First-principles data

| Crystal | Symmetry | System | Method | Remark | Result | observed |
|---|---|---|---|---|---|---|
| Sn7Si5 | P3m1 | P = 1.5 GPa | DFT (r2SCAN) | - | calculated electronic band gap 0.00 eV | - |
| Ag2Cr2MnO7 | P-421m | - | DFT (r2SCAN) | - | net magnetic moment μ 0.58 Bohr magnetons per atom | - |
| TaSi2CGe2 | P3m1 | - | PET-MAD-S 1.6 (machine-learned potential) | - | shear modulus (VRH average) 44.28 GPa; VRH Young's modulus 118.1 GPa; second-order elastic constant C11 185.4 GPa; second-order elastic constant C12 76.58 GPa; second-order elastic constant C13 84.75 GPa; second-order elastic constant C33 200.2 GPa | - |
| NaFeO2 | C2/m | -1% biaxial strain in the (100) plane | WC+U | - | net magnetic moment μ 0.00 Bohr magnetons per atom | unstrained NaFeO2 (R-3m): saturation moment per atom = 1.25 μB (in a saturating field, pulsed-field magnetization to 25 T) |
| Ge5Si3C2 | Cm | - | r²SCAN+SOC | doubtful: it includes the strain energy of another functional's geometry | formation energy per atom 0.35 eV atom⁻¹ | - |
| Zr6Al2CO | C2/m | +2.4% (001) biaxial strain | DFT-LDA | - | calculated electronic band gap 0.00 eV | - |
| SnSi2Ge3 | Imm2 | -1% uniaxial strain along [001] | DFT (r2SCAN) | - | strain-induced change in total energy 0.799 meV/atom; uniaxial stress σ (positive in tension) -1.004 GPa | - |
| BaPbZr2O6 | I4mm | +1% uniaxial deformation along [100], cell otherwise fixed | DFT (PBEsol) | - | electron effective mass m* 0.58 m0 | - |
| InGa2Al2As5 | Cm | +2% uniaxial strain along [010] | DFT (r2SCAN) | - | electron effective mass m* 0.06 m0 | - |
| CdCuAl4O8 | F-43m | +2% biaxial strain in the (001) plane, other dimensions held | DFT (PBE) | - | highest spin moment of any atom 0.588 Bohr magnetons; strain-induced change in total energy 8.701 meV/atom; half-trace of the in-plane stress tensor (compression negative) 6.875 GPa | - |
| Hg2STe | P3m1 | +1% (0001) biaxial strain | WC | - | average volume per atom 30.4 Å³ per atom | - |
| NiCu | C2/m | - | DFT-LDA | - | calculated electronic band gap 0.00 eV | - |
| PtPdSi2 | Pmn2_1 | -3% (001) biaxial strain | DFT (PBEsol) | - | DOS near EF (about ±0.2 eV) 0.309 states/eV per atom | - |
| GaIn4As5 | Cm | - | DFT (r2SCAN) | - | mean distance between the indium site and the 4 closest atoms 2.638 angstrom | - |
| AlBSb2 | - | 2D sheet | DFT-LDA | - | lowest ω_opt(Γ) (< 0 if imaginary) -113.1 cm-1 | - |
| 1T-PdTe2 | - | P = 6 GPa | BLYP | - | DOS near EF (about ±0.2 eV) 0.544 states/eV per atom | - |